Calculated properties

crystal, space group, case, method, theoretical band gap [eV], lab value
rhombohedral ZrInSeS, "R3m, no. 160", "(11-20)-oriented surface, slab thickness = 3.6 Å", HSE, 0.00, -
tetragonal silver thallium iodide AgTlI2, "I4/mcm, no. 140", "(100)-oriented surface, slab thickness = 12.3 Å", HSE, 2.27, -
tetragonal Tl2TeCl4Br2, "I4/m, no. 87", -, ωB97X, 7.19, -
rhombohedral francium lutetium sulfide FrLuS2, "R-3m, no. 166", "(11-20)-oriented surface, slab thickness = 7.9 Å", HSE, 3.08, -
monoclinic Sr2Sb2O2S3, "C2/m, no. 12", -, HSE, 1.67, "Sr2Sb2O2S3 (P21/c): band gap 2.44 eV (powder, diffuse reflectance)"
monoclinic niobium arsenide Nb2As3, "C2/m, no. 12", -, HSE, 0.00, -
V2PtSi2, P4/mbm, -, vdW-DF3-opt2, 0.00, -
cubic cesium scandium silver fluoride Cs2ScAgF6, "Fm-3m, no. 225", -, HSE, 5.72, -
Zr2RhAu6, C2/m, -, TASK, 0.00, -
orthorhombic lead titanium tin oxide PbTi2SnO6, "Amm2, no. 38", -, HSE, 2.33, -
tetragonal LaPd2SbP, "P4/nmm, no. 129", "(100)-oriented surface, slab thickness = 6.7 Å", DFT-LDA, 0.00, -
Y4In2O9, Cm, -, HSE, 3.74, -